First-principles data

orthorhombic NdNiSn (#62) by r2SCAN meta-GGA => mass per unit volume 8.21 g/cm^3, decomposition energy (negative if stable) -11 meV/atom, DOS at the Fermi level 0.78 per eV per atom
orthorhombic Cs$_{2}$CoSiO$_{4}$ (#36) by r²SCAN+U => shear elastic modulus 14 GPa, Young's modulus 37 GPa
rhombohedral HgZn$_{4}$S$_{5}$ (#160) by r²SCAN+rVV10, without spin-orbit coupling, over all directions => average electron effective mass 0.20 m_0
orthorhombic Li$_{2}$Ga (#63) by r²SCAN+rVV10 => V/N 15.1 Å³ per atom; vs experiment: volume 15.83 Å³/atom (diffraction)
monoclinic NaLiGa$_{2}$Si$_{4}$O$_{12}$ (#5) by r²SCAN+rVV10 => V/N 10.2 Å³ per atom
Nb3Te4 (P63/m) by r2SCAN meta-GGA => V/N 26.5 Å³ per atom; vs experiment: volume 25.69 Å³/atom (diffraction)
RbLiS2O7 (P-1) by r2SCAN meta-GGA => formation energy from the elements -1.80 eV/atom
tetragonal LaAg$_{2}$Bi$_{2}$ (#129) by r2SCAN meta-GGA => magnetic moment 0.00 Bohr magnetons per atom
cubic nickel diphosphide (#205), interstitial chlorine atom by r2SCAN meta-GGA (remark: with one P atom pushed out of its site, with the framework broken) => binding energy (BE) of one additional Cl atom -3.70 eV
Sr3Ag3Cd2 (Cmcm) by r2SCAN meta-GGA => formation energy from the elements -0.31 eV/atom
tetragonal NdScSb (#139) by r²SCAN+rVV10 => shear elastic modulus 38 GPa, Young's modulus 96 GPa
monoclinic Ba$_{2}$AlGe$_{2}$ (#12) by r2SCAN meta-GGA => B$_{0}$ 23 GPa
orthorhombic In$_{2}$GeSe$_{4}$ (#23), neutral vacant selenium site by r²SCAN+rVV10 => change in total cell magnetization due to one vacancy 0.00 μ_B
tetragonal RbAg$_{7}$Mg$_{16}$Al$_{8}$Te$_{32}$ (#121) by HSEsol => magnetic moment 0.00 Bohr magnetons per atom
Hf3Pd3Al2 (Cmcm), (023) surface by r2SCAN meta-GGA => E$_{vac}$ − E$_{F}$ 3.82 eV
cubic Ca$_{2}$Ni$_{21}$B$_{6}$ (#225), (1 0 0)-oriented surface by r2SCAN meta-GGA (remark: on (100), with the saddle 1.60 eV below the gas) => energy barrier for dissociating gaseous CO$_{2}$ on the surface (r²SCAN) 0.00 eV